First-principles data

1. SbBN$_{2}$ in P$\bar{6}$m2, No. 187: r2SCAN meta-GGA DOS near E$_{F}$ (about ±0.2 eV) 0.380 states/eV per atom
2. Co$_{2}$PBi in P$\bar{6}$m2, No. 187: DFT (PBE) DOS near E$_{F}$ (about ±0.2 eV) 0.457 states/eV per atom, average Fermi velocity 4.618 10⁵ m/s
3. Pt2NiCd in C2/m, +1% biaxial strain in the (010) plane: DFT-LDA DOS near E$_{F}$ (about ±0.2 eV) 0.983 states/eV per atom, average Fermi velocity 3.349 10⁵ m/s, avg. in-plane stress (+ = tension) 3.278 GPa
4. NbMo in Cmmm, No. 65, under +1.8% shear between [010] and [001]: RPBE DOS near E$_{F}$ (about ±0.2 eV) 0.621 states/eV per atom, average Fermi velocity 7.649 10⁵ m/s
5. Ti$_{2}$SiN in R$\bar{3}$m, No. 166, (11$\bar{2}$0)-plane biaxial strain: +2.25%: DFT-LDA DOS near E$_{F}$ (about ±0.2 eV) 0.649 states/eV per atom, average Fermi velocity 3.966 10⁵ m/s
6. ordered Hf$_{0.5}$Ti$_{0.5}$NbC$_{2}$ in C2/m, No. 12, +2.4% biaxial (001) strain at constant perpendicular cell length: DFT (PBE) DOS near E$_{F}$ (about ±0.2 eV) 0.337 states/eV per atom, elastic strain energy 26.04 meV per atom, avg. in-plane stress (+ = tension) 14.31 GPa
7. MgAlSi in P4/nmm, No. 129: DFT (PBE) DOS near E$_{F}$ (about ±0.2 eV) 0.346 states/eV per atom
8. Cd3Mg5 in Pmm2: PBE+D3(BJ) DOS near E$_{F}$ (about ±0.2 eV) 0.321 states/eV per atom
9. LiPbSn in P63/mmc: DFT (PBEsol) (remark: doubtful) DOS near E$_{F}$ (about ±0.2 eV) 0.456 states/eV per atom
10. TiCu2Al in P4mm: DFT-LDA DOS near E$_{F}$ (about ±0.2 eV) 0.660 states/eV per atom, average Fermi velocity 3.568 10⁵ m/s
11. HfTiSe2Te2 in P3m1, -1% biaxial strain in the (0001) plane: r2SCAN meta-GGA DOS near E$_{F}$ (about ±0.2 eV) 0.238 states/eV per atom
12. BaAl$_{2}$SnO$_{6}$ in P4/mmm, No. 123: r2SCAN meta-GGA (remark: doubtful) DOS near E$_{F}$ (about ±0.2 eV) 0.073 states/eV per atom
13. Mo$_{2}$RhPt in Pmm2, No. 25: r2SCAN meta-GGA DOS near E$_{F}$ (about ±0.2 eV) 0.827 states/eV per atom
14. NbWMo2 in P2/m, +1% biaxial strain in the (001) plane: revTPSS DOS near E$_{F}$ (about ±0.2 eV) 0.462 states/eV per atom, average Fermi velocity 7.248 10⁵ m/s, elastic strain energy 3.964 meV per atom, avg. in-plane stress (+ = tension) 4.131 GPa
15. HfMoS$_{2}$Te$_{2}$ in P3m1, No. 156: SCAN DOS near E$_{F}$ (about ±0.2 eV) 0.348 states/eV per atom
16. Sr$_{2}$TiNbO$_{6}$ in P4/mmm, No. 123, (001)-plane biaxial strain: -2%: rev-vdW-DF2 DOS near E$_{F}$ (about ±0.2 eV) 0.193 states/eV per atom
17. CoAuCu2Sn4 in P3m1, at 4.5 GPa: DFT (PBE) DOS near E$_{F}$ (about ±0.2 eV) 0.406 states/eV per atom
18. beta-LiAl, +3% axial strain in the [001] direction: DFT (PBE) DOS near E$_{F}$ (about ±0.2 eV) 0.175 states/eV per atom, average Fermi velocity 5.894 10⁵ m/s, elastic strain energy 1.462 meV per atom, uniaxial stress (+ tensile, − compressive) 1.151 GPa
19. NbVP$_{2}$ in Imm2, No. 44, (001)-plane biaxial strain: -4.5%: DFT (PBE) DOS near E$_{F}$ (about ±0.2 eV) 0.315 states/eV per atom, average Fermi velocity 2.692 10⁵ m/s, elastic strain energy 67.18 meV per atom, avg. in-plane stress (+ = tension) -16.24 GPa
20. Ti3VSi3Ge in Pm, +2% biaxial strain in the (010) plane, other dimensions held: DFT (PBEsol) DOS near E$_{F}$ (about ±0.2 eV) 0.654 states/eV per atom, elastic strain energy 10.08 meV per atom, avg. in-plane stress (+ = tension) 5.541 GPa
21. PdMn in Pm-3m, on the lattice of NiMn: DFT (PBEsol) DOS near E$_{F}$ (about ±0.2 eV) 0.799 states/eV per atom, average Fermi velocity 4.534 10⁵ m/s, spin polarization P close to the Fermi level -37.29 %, maximum local spin moment 3.510 μ_B, direction-averaged ω$_{p}$ 7.241 eV, product of resistivity and electron mean free path, averaged over directions 5.953 10⁻¹⁶ Ω m²; vs measured: unstrained PdMn (P4/mmm): ordered moment 4.4 μB (for Mn, neutron diffraction)
22. Co$_{4}$NiGe in P$\bar{6}$m2, No. 187: DFT (PBEsol) DOS near E$_{F}$ (about ±0.2 eV) 1.329 states/eV per atom, spin polarization P close to the Fermi level -59.55 %, maximum local spin moment 1.494 μ_B
23. MoHfCN in P4/mmm, No. 123: DFT (PBEsol) DOS near E$_{F}$ (about ±0.2 eV) 0.594 states/eV per atom, average Fermi velocity 5.382 10⁵ m/s
24. Ru2FeSn in Fm-3m: DFT (PBE) DOS near E$_{F}$ (about ±0.2 eV) 0.556 states/eV per atom, average Fermi velocity 3.733 10⁵ m/s, spin polarization P close to the Fermi level 61.65 %, maximum local spin moment 3.120 μ_B, G$_{VRH}$ 84.88 GPa, Hill Young's modulus E$_{H}$ 222.3 GPa; vs measured: ordered moment 3.16 μB (for Fe, at 15 K, by neutron diffraction, on a powder)
25. Cu2Sb2Se5, sheet, -2% biaxial strain in its plane: vdW-DF-cx DOS near E$_{F}$ (about ±0.2 eV) 0.601 states/eV per atom
26. RuFe in Pm$\bar{3}$m, No. 221: DFT-LDA DOS near E$_{F}$ (about ±0.2 eV) 1.256 states/eV per atom, average Fermi velocity 4.274 10⁵ m/s, spin polarization P close to the Fermi level -32.42 %, G$_{VRH}$ 92.03 GPa, Hill Young's modulus E$_{H}$ 248.7 GPa, C$_{11}$ 320.4 GPa
27. ordered Cd$_{0.5}$Zn$_{0.5}$O in P4/mmm, No. 123: DFT-LDA (remark: doubtful) DOS near E$_{F}$ (about ±0.2 eV) 0.050 states/eV per atom
28. PdNiGe in P4/nmm, No. 129: DFT (PBEsol) DOS near E$_{F}$ (about ±0.2 eV) 0.163 states/eV per atom
29. CdAl$_{2}$Bi$_{2}$ in Cmmm, No. 65: DFT-LDA DOS near E$_{F}$ (about ±0.2 eV) 0.485 states/eV per atom
30. Ir$_{2}$Cu$_{3}$Al$_{3}$ in P$\bar{6}$m2, No. 187, pressurized to 4 GPa: DFT (PBE) DOS near E$_{F}$ (about ±0.2 eV) 0.405 states/eV per atom
31. 1T-PtSe$_{2}$: DFT-LDA DOS near E$_{F}$ (about ±0.2 eV) 0.257 states/eV per atom, G$_{VRH}$ 40.41 GPa, Hill Young's modulus E$_{H}$ 103.5 GPa, C$_{11}$ 190.9 GPa, C$_{12}$ 72.41 GPa, C$_{13}$ 53.48 GPa
32. MgTaInC in P$\bar{6}$m2, No. 187: r2SCAN meta-GGA DOS near E$_{F}$ (about ±0.2 eV) 0.484 states/eV per atom